First-principles data

1. Cu₂CdGeTe₄ (No. 121), Mn-on-Cu substitution (Mn_{Cu}), 1 out of 8: MACE-MPA-0 (machine-learned potential) substitution energy 0.15 eV
2. Ba₂TeH₂ (No. 139): HISS+SOC calculated smallest direct gap 2.409 eV
3. Hf₄NiSi (No. 124): r2SCAN+rVV10 density of states within about 0.4 eV of the Fermi level 0.890 states/eV per atom
4. Cu2FeGeSe4 (Fmm2), Ni substituting for Cu, 1 in 8: r2SCAN meta-GGA density of states within about 0.4 eV of the Fermi level 0.165 states/eV per atom, spin polarisation near the Fermi level -18.68 %, net spin moment of the cell 1.004 μB, largest spin moment on one atom 3.346 μB
5. Ge₂Sb₄S₃Te₅ (No. 8), Br-on-S substitution (Br_{S}) (site 1 of 3), 1 out of 9: rVV10 (remark: doubtful) substitution energy 0.01 eV
6. LaCoIn₅ (No. 123), Zr-on-La substitution (Zr_{La}), 1 out of 4: vdW-DF-cx density of states within about 0.4 eV of the Fermi level 0.482 states/eV per atom
7. Au₃Zn₁₃ (No. 38), neutral Zn vacancy (V_{Zn}) (site 3 of 7), supercell of 32 atoms: r2SCAN meta-GGA (remark: doubtful) density of states within about 0.4 eV of the Fermi level 0.239 states/eV per atom
8. Hf4InGaN2 (P-6m2), B substituting for N, 1 in 8: HSE06 hybrid DFT density of states within about 0.4 eV of the Fermi level 0.270 states/eV per atom
9. Zr₃N (No. 167), neutral interstitial B (Bᵢ), supercell of 32 atoms: rev-vdW-DF2 density of states within about 0.4 eV of the Fermi level 0.777 states/eV per atom
10. K₂Li₂ThS₄ (No. 12): PET-MAD-S 1.6 (machine-learned potential) volume 24.4 Å³ per atom
11. Ti₂AlC MAX phase, Sn-on-Al substitution (Sn_{Al}), 25% Sn substitution: r2SCAN meta-GGA lattice constant a 3.084 Å, lattice constant c 13.71 Å, mean distance from the doped site to its 12 nearest neighbours 3.018 Å, change in volume per atom 1.910 %
12. fluorite-type platinum dialuminide: GGA-PBEsol energy of formation -0.87 eV per atom [expt.: formation enthalpy = -252 kJ/mol (quoted from the de Boer and Pretorius compilations)]
13. Ag₂HgGeS₃Te (No. 8), (010) facet, thickness t = 8.0 Å: GGA-PBEsol electron affinity 4.42 eV
14. Ba₃Ti₂O₆ (No. 139), Cd-on-Ti substitution (Cd_{Ti}), 1 out of 6: vdW-DF2 (remark: doubtful: the average over energy may be far from the value at the Fermi level itself, and can even change the other way) density of states within about 0.4 eV of the Fermi level 0.273 states/eV per atom
15. W₇Ni₆ (No. 166), (101̄1) facet, thickness t = 8.1 Å: r2SCAN+rVV10 density of states within about 0.2 eV of the Fermi level 0.947 states/eV per atom
16. Sr₂ScSbO₆, (010) slab, slab thickness of about 11 Å: GGA-PBEsol electron affinity 3.80 eV
17. Hf₆Fe₅Co (No. 71): WC density of states within about 0.4 eV of the Fermi level 0.601 states/eV per atom, spin polarisation near the Fermi level 25.97 %, largest spin moment on one atom 0.634 μB
18. WPtAu (No. 129), (100) facet, thickness t = 9.7 Å: HSE06 hybrid DFT work function 4.79 eV
19. Fe₄ZnGa (No. 12), (110) facet, thickness t = 14.0 Å: r2SCAN meta-GGA mean distance to the nearest neighbour 2.444 Å, distance between the film's outermost nuclei 12.68 Å, shortest distance between two atoms 2.351 Å
20. Ba4Sc2TaSnO12 (I4/mmm): r2SCAN meta-GGA calculated band gap 0.00 eV
21. Nb₄Ru₅Zn (No. 123), (110) facet, thickness t = 8.9 Å: HSE06 hybrid DFT work function 4.58 eV
22. Co7Pd2Ni5 (P3m1), Al substituting for Co (site 6 of 7), 14.3% Al: OFR2 density of states within about 0.4 eV of the Fermi level 1.192 states/eV per atom, spin polarisation near the Fermi level -60.52 %, net spin moment of the cell 12.72 μB, largest spin moment on one atom 1.708 μB
23. BeTl₂SiTe₄, (100) slab, ca. 8 Å thick, in the ordered crystal's own setting, outermost Te sites occupied by S: HSE06 hybrid DFT electron affinity 4.89 eV
24. Hf₅Mn₄Ru (No. 123), (110) facet, thickness t = 4.4 Å: GGA-PBEsol (remark: doubtful) net moment 0.77 μB per atom
25. Ga₆AlN₇ (No. 119), C-on-N substitution (C_{N}) (site 2 of 4), 7.14% C substitution: r2SCAN+rVV10 (remark: doubtful: the moment doesn't fit the electron count, so bands are partly filled on this k-mesh) net spin moment of the cell 0.801 μB, largest spin moment on one atom 0.307 μB
26. TiV2Se6, neutral V vacancy in a sheet, 27-atom cell: GGA-PBEsol density of states within about 0.4 eV of the Fermi level 0.535 states/eV per atom, net spin moment of the cell 0.000 μB, largest spin moment on one atom 0.000 μB
27. ScPdAg (No. 63), (010) facet, thickness t = 13.7 Å: MS-B86bl work function 3.97 eV
28. MnCoPt₂Ni₂ (No. 10), (001) facet, thickness t = 12.7 Å: HSE06 hybrid DFT (remark: doubtful: it includes the strain energy of another functional's geometry) surface energy 1.25 J/m²
29. CoTeBr (No. 160): r2SCAN+rVV10 shear modulus (Hill average) 19.44 GPa, Young's modulus (Hill average) 49.07 GPa, elastic constant C11 116.3 GPa, elastic constant C12 36.73 GPa, elastic constant C13 10.76 GPa, elastic constant C33 31.43 GPa
30. Ca₂AsH (No. 129), (100) facet, thickness t = 4.4 Å: G0W0+BSE binding energy of the lowest direct exciton 1.220 eV, energy of the lowest bright exciton 2.913 eV
31. Ti₂CoPd (No. 123), Nb-on-Ti substitution (Nb_{Ti}), 1 out of 16: r2SCAN meta-GGA density of states within about 0.4 eV of the Fermi level 0.871 states/eV per atom, spin polarisation near the Fermi level 18.73 %, net spin moment of the cell 6.297 μB, largest spin moment on one atom 1.400 μB
32. Ti₃CN₂ (No. 129): MACE-MPA-0 (machine-learned potential) lowest optical phonon at the zone centre (negative if imaginary) 129.1 cm⁻¹